Nb2Mo2SiC3 [P63/mmc] by r2SCAN → volume 12.1 Å3/atom
SiTeS [P2₁/c] by r2SCAN+rVV10 → ρ_calc 3.57 g/cm3, energy above the convex hull of competing phases 28 meV per atom, cohesive energy per atom 3.86 eV/atom
Cu₃Se₄ [P3̄m1] by r2SCAN+rVV10 → energy width of the hyperbolic regime 0.00 eV, C* value in CIELAB colour space 13, L* value 72, CIELAB red–green component -2, b* 13, lowest principal plasma energy 3.45 eV
PbLa₄Si₃O₁₃ [P6₃], temperature: 300 by Boltzmann equation in PET-MAD, on a structure that the potential relaxed and DFT didn't → proportion of lattice thermal conductivity due to interband phonon tunnelling at 300 K (Boltzmann transport, machine-learned interatomic potential) 60.79 %, four-phonon scattering rate normalized to the total rate for heat-carrying phonons at 300 K (BTE with MLP force constants) 13.1 %, phonon mean free path at 50% cumulative lattice thermal conductivity at 300 K (BTE, machine-learning potential) 2.1 nm, a-axis lattice thermal conductivity at 300 K (BTE, machine-learned potential) 0.69 W m-1 K-1, κ_lat along the b axis at 300 K from the phonon Boltzmann equation with a machine-learned potential 0.69 W m-1 K-1, c-axis lattice thermal conductivity at 300 K from the Boltzmann transport equation with a machine-learned potential 1.15 W m-1 K-1
CdP [Pbca] by HSE06 → theoretical E_g^dir 1.32 eV
NbC₈ [P6/mmm] by PBEsol (remark: the magnetic order is undecided) → maximum local moment m_max 0.11 μB, μ_0M_s 0.00 T, magnitude of the spin polarization at the Fermi level 0.00 %, energetic preference for ferromagnetism over the lowest-lying alternative ordering -1 meV per magnetic atom
LiMgTiWO₆ [R3] by r2SCAN+rVV10 → maximum local moment m_max 0.30 μB, μ_0M_s 0.11 T, magnitude of the spin polarization at the Fermi level 89 %, energetic preference for ferromagnetism over the lowest-lying alternative ordering 6.7 meV per magnetic atom
norbergite-type Al₃BO₆ by r2SCAN → G-modulus 149 GPa, modulus of elasticity 368 GPa
Bi₂Hg₄TaF₁₂ [P1] by r2SCAN → volume 19.0 Å3/atom
ilmenite-type NiMnO3 [R-3], double counting: following, bands: r2scan, kelvin: 600, wavelength: 633 by r2SCAN+DMFT at 600 K with no U on the anions → E_g (paramagnetic, DMFT optics) 1.8 eV, absorption coefficient at a wavelength of 633 nm from dynamical mean-field theory 4.0 per μm; vs measured: NiMnO3 (rhombohedral, R-3): band gap = 2.2 eV (nanostructure, UV-visible absorption)
Ag3AuSb4Te4 [Pc], temperature: 600, bands: hse06, carriers: holes, doping: 19 by AMSET without the carriers' screening of phonons (r2SCAN's bands fitted to HSE06's, with spin-orbit coupling) → intrinsic hole–polar-phonon scattering rate at 600 K 19.0 per ps, Seebeck coefficient calculated with AMSET at 600 K and a hole concentration of 10¹⁹ cm⁻³ 420 μV K⁻¹
CdInGaGeN₄ [Pc] by r2SCANh → electronic dielectric constant 5.90, frequency of the softest optical mode at the Brillouin-zone center 97 cm^-1, highest zone-centre vibrational frequency including the LO shift 778 cm^-1
CaTm₅MgS₈ (110) surface [Immm] by r2SCAN → γ_surf 0.62 J/m²
(S2)(AsCl3) [P-1] by rev-vdW-DF2 → magnetic moment 0.00 Bohr magnetons per atom
Hf₄C₃F₂ [P3̄m1] by Meep, on r2SCAN+D4 → wire grid polarizer contrast ratio at 248 nm 29.5 dB, wire grid polarizer transmission (248 nm) 46 %
CuCd₃AlTe₅ [P1], bands: hse06, direction: fastest, kelvin: 300, field: 100, length: 50 by ensemble Monte Carlo (on r2SCAN's valleys corrected by HSE06) → average electron velocity over the first 50 nm at 100 kV/cm 3.89 10⁷ cm/s, electron drift mobility in the field direction from Monte Carlo simulation 1400 cm²/Vs